[DFT-r2SCAN] Li3BS3 in Pnma: V/N = 18 Å3/atom; vs observed: volume = 18.05 Å³/atom (293 K, diffraction)
[r2SCAN+rVV10] holmium silver sulfide (HoAgS₂) in P3m1: V/N = 23 Å3/atom; vs observed: HoAgS2 (P21): volume = 21.78 Å³/atom (diffraction)
[r2SCAN+rVV10] strontium indium arsenide (SrIn₂As₂) in P6₃/mmc: V/N = 28 Å3/atom
[r2SCAN+rVV10] intermetallic BaCa₂Au₄ in Immm: V/N = 26 Å3/atom
[r2SCAN+rVV10] AlGeTe3 in R-3: V/N = 30 Å3/atom
[DFT-r2SCAN] barium scandium oxide (Ba₂Sc₂O₅) in C2/m: V/N = 17 Å3/atom
[HSE06+D3] strontium lead sulfide (SrPb₃S₄) in R3̄m: V/N = 26 Å3/atom
[DFT-r2SCAN] Bi₃AsS₆ in P2₁/m: V/N = 27 Å3/atom
[DFT-r2SCAN] Al₂Cu₂TeS₃ in C2: V/N = 20 Å3/atom
[DFT-r2SCAN] calcium aluminum oxide (Ca₃Al₂O₆) in P2₁: V/N = 14 Å3/atom; vs observed: Ca3Al2O6 (Pm-3m): volume = 13.43 Å³/atom (diffraction)
[r2SCAN+rVV10] yttrium lead sulfide (Y₄PbS₂) in Cmcm: V/N = 25 Å3/atom
[r2SCAN+rVV10] barium tin sulfide (BaSn₃S₄) in Pm: V/N = 26 Å3/atom
[DFT-r2SCAN] Sn₇Be₁₆ReGe₈As₃₂ in P4̄: V/N = 21 Å3/atom
[DFT-r2SCAN] wurtsalt ZrZnN₂: V/N = 12 Å3/atom
[DFT-PBEsol] hafnium iridium nitride (Hf₂IrN₂) in I4/mmm: V/N = 12 Å3/atom
[DFT-r2SCAN] strontium palladium hafnium oxide (Sr₈Pd₂₃HfO₃₂) in I4̄m2: V/N = 13 Å3/atom
[DFT-r2SCAN] Zr2Ir6B in Fm-3m: V/N = 15 Å3/atom
[r2SCAN+rVV10] potassium copper zirconium telluride (KCuZrTe₃) in Cmcm: V/N = 29 Å3/atom
[r2SCAN+rVV10] cadmium beryllium telluride (Cd₄BeTe₅) in Imm2: V/N = 32 Å3/atom
[r2SCAN+rVV10] barium calcium titanium oxide (BaCa₂Ti₂O₇) in I4/mmm: V/N = 13 Å3/atom
[vdW-DF3-opt2] mercury gallium selenide (HgGa₂Se₂) in R3̄m: V/N = 27 Å3/atom
[DFT-r2SCAN] intermetallic MnCo in P4/mmm: V/N = 12 Å3/atom
[DFT-r2SCAN] hafnium zirconium germanide (Hf₃Zr₂Ge₃) in Cmcm: V/N = 19 Å3/atom
[r2SCAN+rVV10] GeSiTe₃ in P1̄: V/N = 35 Å3/atom
[r2SCAN+rVV10] Bi2Te3 in C2/m: V/N = 35 Å3/atom; vs observed: Bi2Te3 (R-3m): volume = 33.95 Å³/atom (diffraction)
[r2SCAN+rVV10] SnCsTeSe₂ in P1̄: V/N = 36 Å3/atom
[r2SCAN+rVV10] Sc₉Sb₅O₅ in P4/n: V/N = 19 Å3/atom
[DFT-r2SCAN] GeIrSe in P21: V/N = 18 Å3/atom
[r2SCAN+rVV10] AlCuTeSe in I2₁2₁2₁: V/N = 24 Å3/atom
[r2SCAN+rVV10] silver zinc indium telluride (AgZn₂InTe₄) in I4̄2m: V/N = 31 Å3/atom
[r2SCAN+rVV10] rock-salt SrSe: V/N = 30 Å3/atom; vs observed: volume = 30.23 Å³/atom (diffraction)
[DFT-r2SCAN] Nb2Ni3Ga in P63/mmc: V/N = 13 Å3/atom